Compound  Symmetry  System  Functional  Remark  Computed band gap [eV]  expt.
rhombohedral Cs3Ga3Sb2AsH3  R3, No. 146  -  r²SCAN  -  1.1  -
CsRb2KH4  P4/mmm  -  HSE  -  3.2  -
CsLiSO4  F-43m  -  B1WC  -  7.0  -
AuRhIn2  P4/mmm  -  vdW-DF3-opt1  -  0.0  -
trigonal ScGeTe3  P-31m, No. 162  -  r²SCAN+rVV10  -  0.6  -
tetragonal RbK2OCl  P4/mbm, No. 127  -  r²SCAN  -  1.4  -
In2Al2PSb3  P-4m2  -  PBEsol0  -  1.7  -
KSmSe2  R-3m  -  WC  -  0.0  -
C54 RuAl2  -  uniaxial [010] strain of +1.5%  HISS  -  0.8  unstrained RuAl2 (Fddd): band gap = 0.3 eV (polycrystal, 95% dense, Arrhenius fit of resistivity above 500 K)
cubic ordered Ca3In0.5Ga0.5O  Fm-3m, No. 225  under 1 GPa  HSE  -  0.0  -
orthorhombic TaNb2Co2Mo  Cmmm, No. 65  -  HSE  -  0.0  -
trigonal Ba5Nb4O15  P-3m1, No. 164  -  HSE  -  4.1  band gap = 3.8 eV
BaZrIr  P4/nmm  -  BLYP  doubtful: it relaxed to a cell whose proportions differ from the given one's by over 8%  0.0  -
rhombohedral SrPt2Al  R-3m, No. 166  -  HSE12s  -  0.0  -
rhombohedral ordered Ge0.75Si0.25  R3m, No. 160  -  DFT-LDA  -  0.3  -
Co2SiGe2  P-3m1  on the lattice of Co2GaGe2  r²SCAN  -  0.0  -